Calculated properties

Q: What does PBEsol+DMFT give for PdZrGe (Pnma)?
A: The calculated band-gap energy is 0.00 eV.

Q: What does r2SCAN+D3(BJ) give for C10H4P2S2 (P21/c)?
A: The direction-averaged hole mass m_h (harmonic mean) is 1.449 m0.

Q: What does DFT (r2SCAN) give for PdCs2O2 (Immm)?
A: The speed of sound (shear waves, polycrystal) is 1.924 km s⁻¹ and the Debye temperature derived from elastic moduli is 234.3 K.

Q: What does DFT (r2SCAN) give for MgZnGa (P63/mmc)?
A: The atomic volume is 17.4 Å^3/atom.

Q: What does r2SCAN+D3(BJ) give for C2I4O2Pt2 (C2/c)?
A: The lattice parameter along the a axis is 10.66 Å, the lattice constant b is 8.958 Å, the c-axis lattice parameter is 13.03 Å, the volumetric mass density is 5.486 g/cc, the mean NN distance is 1.879 Å and the β (conventional cell) is 111.8 °.

Task: estimate the MACE-MPA-0+D3(BJ) (machine-learned potential) result for PtZrSSe3 (Pm).
Answer: E_form -0.81 eV/atom

Q: What does MACE-MPA-0 (machine-learned potential) give for CoLa2N3 (Immm)?
A: The atomic volume is 14.6 Å^3/atom.

Task: estimate the mBEEF result for TaYN2O (Fmmm).
Answer: calculated band-gap energy 1.20 eV
Measurements on TaYN2O (alloy, Pnma) find a band gap of 2.1 eV (diffuse reflectance).

Task: estimate the DFT (r2SCAN) result for PbNbSn2O6 (P4mm).
Answer: mean density of states in a window of roughly ±0.2 eV centred on E_F 0.147 states/eV per atom

Task: estimate the DFT (r2SCAN) result for Au3CoKC6N6 (P312) (remark: doubtful: the run may have ended in a false, metastable or unconverged electronic or spin state).
Answer: E_form 0.11 eV/atom

Q: What does optB86b-vdW give for RhFe2Cr (I-4m2) (remark: doubtful)?
A: The magnetization M is 0.67 μ_B/atom.

Task: estimate the evGW0@PBEsol result for TiZrSr2O6 (P4/mmm) (using the Ba2ZrTiO6 cell parameters).
Answer: calculated minimum vertical band gap 4.381 eV and median optical transition energy 9.537 eV